DFT results

triclinic CaAg₂ZnF₈ (P1̄)
functional: r2SCAN
remark: without LO-TO splitting
highest zone-center phonon: 486 cm-1

ZnTiF6 (Fm-3m)
functional: r2SCAN
remark: has imaginary modes; without LO-TO splitting
highest zone-center phonon: 682 cm-1

tetragonal Pb₂OF₂ (P4₂/nmc)
functional: r2SCAN
remark: without LO-TO splitting
highest zone-center phonon: 482 cm-1

langasite-type Ca₃Al₃NbSi₂O₁₄
functional: r2SCAN
remark: without LO-TO splitting
highest zone-center phonon: 999 cm-1

Y2As4O9 (P-1)
functional: r2SCAN
remark: without LO-TO splitting
highest zone-center phonon: 845 cm-1

ZnMoF6 (R-3)
functional: r2SCAN+U
remark: without LO-TO splitting
highest zone-center phonon: 640 cm-1

cubic La₃Bi₅O₁₂ (I4̄3m)
functional: r2SCAN
remark: without LO-TO splitting
highest zone-center phonon: 622 cm-1

TlNO2 (P3121)
functional: r2SCAN
remark: without LO-TO splitting
highest zone-center phonon: 1326 cm-1

Ga8As7P (F-43m)
functional: r2SCAN
remark: without LO-TO splitting
highest zone-center phonon: 336 cm-1

scheelite-type erbium orthovanadate
functional: r2SCAN
remark: without LO-TO splitting
highest zone-center phonon: 849 cm-1
experimental value: ErVO4 (I41/amd): highest zone-centre phonon = 890 cm⁻¹ (Raman)

ScMo2O7F (P2/c)
functional: r2SCAN
remark: without LO-TO splitting
highest zone-center phonon: 937 cm-1

alpha-nickel orthosilicate
functional: r2SCAN+U
remark: without LO-TO splitting
highest zone-center phonon: 962 cm-1
experimental value: Ni2SiO4 (spinel, Fd-3m): highest zone-centre phonon = 849 cm⁻¹ (Raman)

tetragonal LaBiO₄ (I4₁/a)
functional: r2SCAN
remark: without LO-TO splitting
highest zone-center phonon: 629 cm-1

rhombohedral MgCrV₃S₈ (R3m)
functional: r2SCAN
remark: has imaginary modes; without LO-TO splitting
highest zone-center phonon: 423 cm-1

tetragonal LuBi₂O₄I (P4/mmm)
functional: r2SCAN
remark: without LO-TO splitting
highest zone-center phonon: 545 cm-1

tetragonal EuNi₂As₂ (I4/mmm)
functional: r2SCAN
remark: without LO-TO splitting
highest zone-center phonon: 239 cm-1

triclinic LaB₂O₄Cl (P1̄)
functional: r2SCAN
remark: without LO-TO splitting
highest zone-center phonon: 1462 cm-1

monoclinic Sr₂Cu(PO₄)₂ (C2/m)
functional: r2SCAN
remark: without LO-TO splitting
highest zone-center phonon: 1128 cm-1

monoclinic Cu₂(OH)₃Cl (copper oxychloride) (P2₁/m)
functional: r2SCAN+rVV10
remark: without LO-TO splitting
highest zone-center phonon: 3614 cm-1

monoclinic Y₂MgHfO₆ (P2₁/c)
functional: r2SCAN
remark: without LO-TO splitting
highest zone-center phonon: 696 cm-1

rhombohedral Sr₃DyRhO₆ (R3̄c)
functional: r2SCAN
remark: without LO-TO splitting
highest zone-center phonon: 581 cm-1

orthorhombic SrLa₂O₄ (Pnma)
functional: r2SCAN
remark: without LO-TO splitting
highest zone-center phonon: 559 cm-1

monoclinic Ca₂CrTaO₆ (C2/m)
functional: r2SCAN+U
remark: without LO-TO splitting
highest zone-center phonon: 847 cm-1

rhombohedral Ag₃TeSe₃Br (R3m)
functional: r2SCAN+rVV10
remark: has imaginary modes; without LO-TO splitting
highest zone-center phonon: 231 cm-1

trigonal ZnIrF₆ (P3̄1c)
functional: r2SCAN
remark: without LO-TO splitting
highest zone-center phonon: 648 cm-1

rhombohedral BiSb₃Te₆ (R3̄m)
functional: r2SCAN+rVV10
remark: without LO-TO splitting
highest zone-center phonon: 167 cm-1

β-indium monoselenide
functional: r2SCAN+rVV10
remark: without LO-TO splitting
highest zone-center phonon: 228 cm-1
experimental value: highest zone-centre phonon = 226.7 cm⁻¹ (single crystal, Raman)

orthorhombic Lu₃TaO₇ (Cmcm)
functional: r2SCAN
remark: has imaginary modes; without LO-TO splitting
highest zone-center phonon: 962 cm-1

Li6Sr3Nb2O11 (Pmma)
functional: r2SCAN
remark: without LO-TO splitting
highest zone-center phonon: 787 cm-1

triclinic Ag₃Cr(NH₃)₆(CN)₆·2H₂O (P1̄)
functional: r2SCAN+rVV10
remark: without LO-TO splitting
highest zone-center phonon: 3761 cm-1

orthorhombic Ca₂ZrSe₄ (Pbam)
functional: r2SCAN+rVV10
remark: without LO-TO splitting
highest zone-center phonon: 257 cm-1

Sc2(SeO3)3·3H2O (R3c)
functional: r2SCAN
remark: without LO-TO splitting
highest zone-center phonon: 3644 cm-1